| Crystal | Space group | Case | Functional | Remark | Result | measured |
|---|---|---|---|---|---|---|
| hcp Al | P63/mmc | -0.8% uniaxial strain along [0001] | GGA-PBEsol | - | wavenumber of the lowest-lying optical phonon at the Brillouin zone centre (negative if imaginary) 151.6 cm-1 | - |
| MoTa2W3 | P2/m | - | AM05 | doubtful: it includes the strain energy of another functional's geometry | E_f -0.07 eV/atom | - |
| GdTmIn | P63/mmc | - | GGA-PBEsol | doubtful: the run may have ended in a false, metastable or unconverged electronic or spin state | enthalpy of mixing ΔH_mix from the P63/mmc end members Tm2In and Gd2In -32.34 meV per atom | - |
| LaZr2Ga2 | Fmmm | - | HSE06 | - | calculated electronic band gap 0.00 eV | - |
| YClBr2 | C2/m | +2.25% equibiaxial strain in (001), other strain components zero | rVV10 | without LO-TO splitting | highest optical phonon frequency at Γ 250 cm-1 | - |
| SrCoO6Br | P312 | uniaxial strain ε = -1% along [0001] | r²SCAN | - | volume 12.4 A^3/atom | - |
| CaGaH5 | P21 | - | RPA@r2SCAN | doubtful: it includes the strain energy of another functional's geometry | E_f -0.21 eV/atom | - |
| ZrTeH2 | R3m | - | HSE06 | - | volume 14.0 A^3/atom | - |
| SnSi3 | P-4m2 | at p = 2 GPa | r²SCAN | - | a-axis lattice constant 4.000 Å; c-axis length 5.706 Å; D_calc 3.691 g/cm³; avg. NN distance rNN 2.418 Å; shortest Sn nearest-neighbour distance 2.542 Å; longest center-to-vertex distance in the Sn coordination polyhedron 2.542 Å | - |
| PtPdSi4 | P4/mmm | at 15 GPa | MACE-MPA-0 (machine-learned potential) | doubtful: it relaxed to a cell whose proportions differ from the given one's by over 8% | wavenumber of the lowest-lying optical phonon at the Brillouin zone centre (negative if imaginary) -32.24 cm-1 | - |
| Ga4BP5 | R3m | - | PET-OMAD-S (machine-learned potential) | - | isotropic shear modulus μ (Hill approximation) 50.66 GPa; Hill Young's modulus EH 127.8 GPa; C11 157.8 GPa; C12 56.63 GPa; C13 45.38 GPa; C33 194.2 GPa | - |
| Sc2InGaN4 | P4mm | - | GGA-PBEsol | - | E_f -1.01 eV/atom | - |
| InBiTa2O8 | P-1 | +1.6% equibiaxial strain in (001) | r²SCAN | - | wavenumber of the lowest-lying optical phonon at the Brillouin zone centre (negative if imaginary) 47.13 cm-1 | - |
| RuCu | I41/amd | - | GGA-PBEsol | - | calculated electronic band gap 0.00 eV | - |
| Pb3Sn2Se4Te | R3m | [0001], [1-100] shear strain component = +4.5% | PET-MAD-S 1.6 (machine-learned potential) | - | strain energy per atom 6.497 meV per atom; shear stress component 1.554 GPa | - |
| Ag2Zn3Al3 | R32 | - | GGA-PBEsol | - | wavenumber of the lowest-lying optical phonon at the Brillouin zone centre (negative if imaginary) 63.89 cm-1 | - |
| Ba2AuSb | P4/mmm | - | GGA-PBEsol | - | near-Fermi-level density of states (DOS, window half-width ≈ 0.2 eV) 0.343 states/eV per atom; Fermi-surface average of vF 4.990 10⁵ m/s; isotropic shear modulus μ (Hill approximation) 18.99 GPa; Hill Young's modulus EH 48.54 GPa; C11 60.23 GPa; C12 20.06 GPa | - |
| Co2B | I4/mcm | -0.8% biaxial strain in the (001) plane | HSE06 | - | net spin moment 0.97 Bohr magnetons per atom | unstrained Co2B (I4/mcm): saturation moment per atom 0.507 μB (printed per 3d atom) |
| Au3CuAg2 | C2/m | uniaxially strained by +3% along [010], zero transverse strain | PET-MAD-S 1.6 (machine-learned potential) | without LO-TO splitting | highest optical phonon frequency at Γ 154 cm-1 | - |
| Hg7Se5Te2 | R3m | - | GGA-PBEsol | - | C44 12.06 GPa; VRH Poisson's ratio 0.369; polycrystalline longitudinal elastic wave velocity vl 2.880 km s⁻¹; transverse elastic wave velocity in the polycrystal 1.314 km s⁻¹; Debye temperature (elastic) 141.2 K | - |
| yttrium monosilicide | P21/m | - | GGA-PBEsol | - | bulk modulus 96 GPa | - |
| Ge3Se4O2 | P1 | - | HSE06 | - | calculated electronic band gap 2.25 eV | - |
| ZnHfN2 | R-3m | - | HSE06 | - | calculated electronic band gap 2.59 eV | - |
| CoAl5 | Pmmm | - | HSE06 | - | Debye temperature (elastic) 529.8 K | - |
| Ba6MgZnS8 | R32 | - | GGA-PBEsol | - | average electron effective mass 0.87 m0 | - |
| silver aluminum selenide | P-4m2 | +2.4% equibiaxial strain in (001) | GGA-PBEsol | - | volume 24.3 A^3/atom | unstrained AgAlSe2 (I-42d): volume 23.83 Å³/atom (diffraction) |
| Zr3HfTi2Ge2Si | Amm2 | - | LDA | - | near-Fermi-level density of states (DOS, window half-width ≈ 0.4 eV) 0.748 states/eV per atom | - |
| SrSnV2O8 | P-3m1 | -3% equibiaxial strain in (11-20) | DD-RSH-CAM | - | calculated electronic band gap 6.84 eV | - |
| La2YF3At6 | Cm | - | PET-MAD-S 1.6+D3(BJ) (machine-learned potential) | - | isotropic shear modulus μ (Hill approximation) 12.67 GPa; Hill Young's modulus EH 32.68 GPa; maximum zone-centre phonon frequency ω_max of the modelled cell 259.0 cm-1; enthalpy of mixing ΔH_mix from the R3m end members LaFAt2 and YFAt2 16.18 meV per atom; VRH Poisson's ratio 0.290 | - |
| Mn2RuSi | Pmmm | - | GGA-PBEsol | doubtful | D_calc 8.421 g/cm³; avg. NN distance rNN 2.464 Å; a-axis lattice constant 2.880 Å; lattice parameter b 4.000 Å; c-axis length 4.092 Å; average Ru-site bond length (8 nearest neighbors) 2.483 Å | - |
| 1T-HfS2 | P-3m1 | - | rev-vdW-DF2 | - | volume 22.2 A^3/atom | - |
| γ′-GaSe | R-3m | - | HSEsol | - | calculated electronic band gap 1.63 eV | GaSe (P-6m2): band gap 2.0 eV (300 K) |